Calculated properties

body-centered cubic Ta was studied in r²SCAN, where its volume equals 18.1 Å³ per atom. In the lab, it shows a volume of 18.06 Å³/atom (diffraction).
Within PBEsol, YPd2Si2 [I4/mmm] is found to have a volume of 16.6 Å³ per atom.
Within r²SCAN, D022 TiAl3 (pressurized to 9 GPa) is found to have a volume of 14.6 Å³ per atom.
Ag2 Mo1 [Immm] was studied in r²SCAN, where its volume equals 16.6 Å³ per atom.
N1 Nb1 Ru1 [P4/nmm] was studied in r²SCAN, where its volume equals 12.0 Å³ per atom.
Al2 As1 P1 [P-4m2] was studied in PBE, where its volume equals 22.2 Å³ per atom.
Al1 C2 Sc2 [I4/mmm] was studied in PBEsol, where its volume equals 13.4 Å³ per atom.
Ca1 Si2 [Fm-3m] was studied in MACE-MPA-0 (machine-learned potential), where its volume equals 26.3 Å³ per atom. In experiments on Ca1 Si2 (P-3m1), the volume is 22.25 Å³/atom (diffraction).
Within SevenNet-0 (machine-learned potential), body-centered cubic Rb (pressurized to 1.5 GPa) is found to have a volume of 62.4 Å³ per atom. When Rb (Im-3m) at ambient pressure is measured, the volume is 88.14 Å³/atom (77 K, diffraction).
Within PBEsol, L12 Pd3Au [Pm-3m] is found to have a volume of 15.2 Å³ per atom.
CuAl3 [I4/mmm] was studied in AM05, where its volume equals 14.8 Å³ per atom.
Al1 Ta1 Ti1 W1 [F-43m] was studied in PBEsol, where its volume equals 16.0 Å³ per atom.
rock-salt TaC [Fm-3m] was studied in revTPSS, where its volume equals 11.0 Å³ per atom. Experimentally, it has a volume of 11.04 Å³/atom (diffraction).
Within MACE-MPA-0 (machine-learned potential), Be [P63/mmc] (+1.2% uniaxial strain along [0001]) is found to have a volume of 7.8 Å³ per atom. In the lab, unstrained Be (P63/mmc) shows a volume of 8.11 Å³/atom (diffraction).
Within LDA, antiperovskite Ni3InN is found to have a volume of 10.8 Å³ per atom.
RbO3Cl [R3m] was studied in PBEsol, where its volume equals 17.3 Å³ per atom. Measurements on RbO3Cl (R3m) find a volume of 17.51 Å³/atom (diffraction).
Within r²SCAN, cubic ReO3 [Pm-3m] is found to have a volume of 13.1 Å³ per atom. As measured, it has a volume of 13.02 Å³/atom (diffraction).
Within MS2, zinc-blende SiC ([110] axis strained uniaxially by +1.2%) is found to have a volume of 10.4 Å³ per atom. Experiment gives unstrained SiC (F-43m) a volume of 10.35 Å³/atom (diffraction).
Within r²SCAN, HfZrC2 [P4/nmm] is found to have a volume of 12.8 Å³ per atom.
L12 Pt3Sn [Pm-3m] was studied in PBEsol, where its volume equals 16.1 Å³ per atom. In experiments on Pt3Sn (Pm-3m), the volume is 16.00 Å³/atom (diffraction).
Within LDA, rock-salt YS [Fm-3m] is found to have a volume of 19.9 Å³ per atom. Measurements on YS (Fm-3m) find a volume of 20.65 Å³/atom (diffraction).
Within r²SCAN, Ni1 Pd1 Si4 [P4/mmm] is found to have a volume of 14.5 Å³ per atom.
hcp Re [P63/mmc] was studied in r²SCAN, where its volume equals 14.7 Å³ per atom. Experimentally, it has a volume of 14.71 Å³/atom (diffraction).
AlB2-type MgB2 [P6/mmm] was studied in PBE, where its volume equals 9.6 Å³ per atom. As measured, MgB2 (P6/mmm) has a volume of 9.68 Å³/atom (diffraction).
L12 YIn3 (pressurized to 4 GPa) was studied in PET-OMAD-S (machine-learned potential), where its volume equals 22.4 Å³ per atom. Experimentally, YIn3 (Pm-3m) at ambient pressure has a volume of 24.33 Å³/atom (diffraction).
As2 Cd1 [I4_122] (-0.8% (001) biaxial strain) was studied in PBEsol, where its volume equals 24.4 Å³ per atom.
Within MACE-MPA-0 (machine-learned potential), C15 Laves phase BaRh2 is found to have a volume of 20.8 Å³ per atom.
Within PBEsol, CuRh3 [Pm-3m] is found to have a volume of 13.1 Å³ per atom.
GaAlAs2 [P3m1] (+3.6% uniaxial strain along [0001]) was studied in GFN1-xTB (tight binding), where its volume equals 23.3 Å³ per atom.
cubic CoSe2 was studied in PBE, where its volume equals 16.5 Å³ per atom. As measured, it has a volume of 16.76 Å³/atom (diffraction).
Within vdW-DF2, Ba2NCl [R-3m] is found to have a volume of 29.5 Å³ per atom.
Within WC, BP [P63/mmc] is found to have a volume of 10.2 Å³ per atom. In the lab, BP (F-43m) shows a volume of 11.77 Å³/atom (diffraction).